## InAl2As2Sb (space group I-4m2)
GGA-PBEsol results
polycrystalline transverse sound velocity: 2.609 km s⁻¹
Debye temperature from elastic constants: 289.5 K

## Ti6AlInC2 (space group Fm-3m)
GGA-PBEsol results
v_L (polycrystal): 7.637 km s⁻¹
polycrystalline transverse sound velocity: 4.513 km s⁻¹
Debye temperature from elastic constants: 610.4 K

## Cs3BrCl2 (space group P-3m1)
GGA-PBEsol results
density: 4.303 g/cm3
mean nearest-neighbor separation: 3.540 Å
unit-cell edge length a: 5.841 Å
length of lattice vector c: 7.179 Å
average distance between Cl and its 8 nearest neighbours: 3.573 Å
average distance between Br and its 8 nearest neighbours: 3.598 Å

## CdBeSSe (space group P3m1)
DFT-LDA results
hole effective mass m_h* harmonically averaged over directions: 0.444 m_e

## B4PN3 (space group Cm)
r2SCAN+rVV10 results
remark: doubtful: it includes the strain energy of another functional's geometry
heat of formation: -0.68 eV atom⁻¹

## antifluorite Na2S (space group Fm-3m)
GGA-PBEsol results
VRH shear modulus G: 18.32 GPa
aggregate Young's modulus Y (VRH): 45.51 GPa
elastic stiffness coefficient c11: 55.26 GPa
elastic stiffness coefficient c12: 16.55 GPa
elastic stiffness coefficient c44: 17.66 GPa
experiment: C11 = 81.4 GPa (antifluorite), C12 = 33.4 GPa (antifluorite), C44 = 21.3 GPa (antifluorite)

## MgZn2S3 (space group P3m1)
PET-OMAD-S (machine-learned potential) results
κ_l,avg (300 K): 16.85 W m-1 K-1
κ_L perpendicular to c at room temperature: 18.45 W m-1 K-1
lattice thermal conductivity in the c direction at room temperature: 13.65 W m-1 K-1
mean κ_lat of the monoisotopic crystal at room temperature: 17.55 W m-1 K-1

## half-Heusler NbRuSb
HSE results
calculated band gap: 1.02 eV

## bct In, +1% [100] uniaxial strain
GGA-PBEsol results
density: 7.451 g/cm3
mean nearest-neighbor separation: 3.276 Å
average transverse strain: -0.511 %
experiment: unstrained In (I4/mmm): density = 7.2 g/cm³

## RuAgRh2 (space group P3m1)
GGA-PBEsol results
heat of formation: 0.21 eV atom⁻¹

## Ag2ZnGe (space group F-43m)
GGA-PBEsol results
remark: doubtful: the cell is unstable against strain in DFT
elastic stiffness coefficient c11: 73.31 GPa
elastic stiffness coefficient c12: 106.8 GPa
elastic stiffness coefficient c44: 4.85 GPa

## MgCu2 (space group P6/mmm)
PBE+D3(BJ) results
V/N: 13.7 Å^3/atom
experiment: MgCu2 (Fd-3m): volume = 14.42 Å³/atom (diffraction)

## RuOsAl2 (space group P4/mmm)
DFT-LDA results
D(E) averaged from about 0.4 eV below to about 0.4 eV above E_F: 0.685 states/eV per atom
E_mix (ref. OsAl and RuAl, both Pm-3m): 2.804 meV per atom

## Ti2MoRu (space group P4/mmm)
r²SCAN results
D(E) averaged from about 0.2 eV below to about 0.2 eV above E_F: 0.771 states/eV per atom
mean Fermi speed: 4.968 10⁵ m/s
VRH shear modulus G: 79.94 GPa
aggregate Young's modulus Y (VRH): 212.1 GPa
elastic stiffness coefficient c11: 338.6 GPa
elastic stiffness coefficient c12: 154.5 GPa

## GaAlN2 (space group R-3m)
GGA-PBEsol results
minimum optical phonon frequency ω_min at the Γ point (imaginary modes negative): 134.3 1/cm
κ_l,avg (300 K): 11.67 W m-1 K-1
κ_L perpendicular to c at room temperature: 13.43 W m-1 K-1
lattice thermal conductivity in the c direction at room temperature: 8.164 W m-1 K-1
mean κ_lat of the monoisotopic crystal at room temperature: 11.73 W m-1 K-1

## D022 TaNi3 (space group I4/mmm)
GGA-PBEsol results
density: 12.45 g/cm3
mean nearest-neighbor separation: 2.536 Å
unit-cell edge length a: 3.587 Å
length of lattice vector c: 7.402 Å
average Ni-site bond length (12 nearest neighbors): 2.563 Å
experiment: a = 3.627, c = 7.455 Å (diffraction)